Within PET-MAD-S 1.6 (machine-learned potential), Cs2La2SSe3 (space group P3m1) (remark: without LO-TO splitting) is found to have a highest-frequency Γ mode without LO–TO splitting of 237 1/cm.
InAlP2 (space group I-42d) (+1.5% biaxial strain in the (001) plane) was studied in rVV10 (remark: without LO-TO splitting), where its highest-frequency Γ mode without LO–TO splitting equals 413 1/cm.
Y3Sb2Se (space group P-3m1) was studied in PET-OMat-S (machine-learned potential) (remark: without LO-TO splitting), where its highest-frequency Γ mode without LO–TO splitting equals 175 1/cm.
Within vdW-DF2, intermetallic Ti3W5 (space group Im-3m) (remark: without LO-TO splitting) is found to have a highest-frequency Γ mode without LO–TO splitting of 261 1/cm.
Within PBEsol, CsKNa2Te2 (cesium potassium sodium telluride) (space group P4mm) (+2.4% biaxial strain parallel to (110), zero out-of-plane strain) (remark: without LO-TO splitting) is found to have a highest-frequency Γ mode without LO–TO splitting of 170 1/cm.
AgTlS (space group Pnma) was studied in PET-OMAD-S (machine-learned potential) (remark: without LO-TO splitting), where its highest-frequency Γ mode without LO–TO splitting equals 274 1/cm.
Within PBEsol, lanthanum tungsten nitride (space group Pmc21) (remark: without LO-TO splitting) is found to have a highest-frequency Γ mode without LO–TO splitting of 947 1/cm.
Within PBEsol, CsLaS2 (cesium lanthanum sulfide) (space group R-3m) (remark: without LO-TO splitting) is found to have a highest-frequency Γ mode without LO–TO splitting of 238 1/cm.
Ag2GeS3 (space group Cc) (+1% biaxial strain in the (010) plane) was studied in PET-OMAD-S (machine-learned potential) (remark: without LO-TO splitting), where its highest-frequency Γ mode without LO–TO splitting equals 395 1/cm.
Within PBEsol, EuFCl (space group P4/nmm) (remark: without LO-TO splitting) is found to have a highest-frequency Γ mode without LO–TO splitting of 308 1/cm.
Within SevenNet-l3i5 (machine-learned potential), intermetallic PtAg3Zn4 (space group P4/mmm) (remark: without LO-TO splitting) is found to have a highest-frequency Γ mode without LO–TO splitting of 189 1/cm.
hafnium dioxide (space group Pmn21) ([100], [010] shear strain component = +1.12%) was studied in PBEsol (remark: without LO-TO splitting), where its highest-frequency Γ mode without LO–TO splitting equals 681 1/cm. Measurements on unstrained HfO2 (P21/c) find a highest zone-centre phonon of 773 cm⁻¹ (Raman scattering).
Ag2AuTlTiSe4 (space group P-42m) (in the unit cell of Ag2AuTlTiS4) was studied in r2SCAN (remark: without LO-TO splitting), where its highest-frequency Γ mode without LO–TO splitting equals 328 1/cm.
Within PBEsol, BaCaNb2B8 (barium calcium niobium boride) (space group Immm) (remark: without LO-TO splitting) is found to have a highest-frequency Γ mode without LO–TO splitting of 809 1/cm.
CuIn4AlS8 (copper indium aluminum sulfide) (space group P-42m) (in the unit cell of CuIn4AlSe8) was studied in PBEsol (remark: without LO-TO splitting), where its highest-frequency Γ mode without LO–TO splitting equals 406 1/cm.
Within r2SCAN, HfGeSe4 (space group I41/a) (uniaxially strained by +2.4% along [100], zero transverse strain) (remark: without LO-TO splitting) is found to have a highest-frequency Γ mode without LO–TO splitting of 239 1/cm.